Simulation summary

SevenNet-l3i5 (machine-learned potential) run on SnGeSiO₆ in P312 finished: bulk modulus = 190 GPa
MACE-MPA-0 (machine-learned potential) run on NaInRuH₆ in P312 finished: bulk modulus = 57 GPa
GGA-PBEsol run on Hf₄GeC₂P in P-6m2 finished: bulk modulus = 176 GPa
r2SCAN meta-GGA run on hexagonal close-packed Pd finished: bulk modulus = 184 GPa [measured: Pd (Fm-3m): bulk modulus 190 GPa (powder, X-ray diffraction in a diamond anvil cell to 80 GPa)]
GGA-PBEsol run on LaNbS₄ in P2/c finished: bulk modulus = 72 GPa
PET-OMAD-S (machine-learned potential) run on CuAu-ordered Ga₂AsSb in P-4m2 finished: bulk modulus = 54 GPa
Stillinger-Weber (force field) run on HgZnSe₂ in Pna2₁ finished: bulk modulus = 58 GPa
GGA-PBEsol run on BaMgAg2In in I-4m2 finished: bulk modulus = 47 GPa
PET-OMat-S (machine-learned potential) run on NbWSiC₃ in P3m1 finished: bulk modulus = 201 GPa
GGA-PBEsol run on AlIn₃P₃As in Pm finished: bulk modulus = 68 GPa
GGA-PBEsol run on YNiLiSi2 in I-4m2 finished: bulk modulus = 108 GPa
SevenNet-l3i5 (machine-learned potential) run on Al₂NP in R3m finished: bulk modulus = 99 GPa
PET-OMAD-S (machine-learned potential) run on La₂Au₃Ga in Pmm2 (remark: doubtful: it relaxed to a cell whose proportions differ from the given one's by over 8%) finished: bulk modulus = 75 GPa
PET-OMAD-S (machine-learned potential) run on YSc3Pt4Sb4 in P-43m finished: bulk modulus = 118 GPa
r2SCAN meta-GGA run on MgGa2GeN4 in I-42m finished: bulk modulus = 183 GPa
SevenNet-0 (machine-learned potential) run on MgIn₂SeS₂Te in P1 finished: bulk modulus = 26 GPa